K<sub>2</sub>CdSn intermetallic (Cmcm), neutral V<sub>Sn</sub>, 32-atom simulation cell by LDA (remark: doubtful) => total magnetic moment per cell 0.000 μ_B
scandium gallium antimonide (Sc<sub>10</sub>Ga<sub>3</sub>Sb<sub>3</sub>) (P-62m) by LDA => density of states N(E) averaged over approximately E<sub>F</sub> ± 0.4 eV 0.837 states/eV per atom
strontium tin fluoride (SrSnF<sub>6</sub>) (R-3), Ga<sub>Sn</sub>, 1 out of 4 by PBEsol => calculated max. energy gap near E<sub>F</sub> 5.475 eV, calculated energy separation between the highest filled and lowest empty states 0.000 eV
KO<sub>4</sub>S (P-1) by HSE06 (remark: doubtful: it relaxed to a cell whose proportions differ from the given one's by over 8%) => V/N 16.1 Å3/atom; vs measured: volume = 14.60 Å³/atom (diffraction)
Cu3SbSe4 (I-42m), Pd substituting for Sb, 1 in 4 by r²SCAN => energy of substitution 0.33 eV
MgBiS2Br (C2/m), (100) surface, 12.6 Å film by HISS => calculated bandgap energy 2.36 eV
CrPS4 (C2/m) by SCAN+rVV10 => largest local spin magnetic moment μ<sub>spin</sub> 2.915 μ_B; vs measured: ordered moment = 2.8 μB (for Cr, 3 K, neutron powder diffraction)
B<sub>3</sub>NTi<sub>3</sub> (Cmcm) by PET-MAD-S 1.6 (machine-learned potential) => min. optical phonon freq. at Γ (imag. as negative) 137.7 cm^-1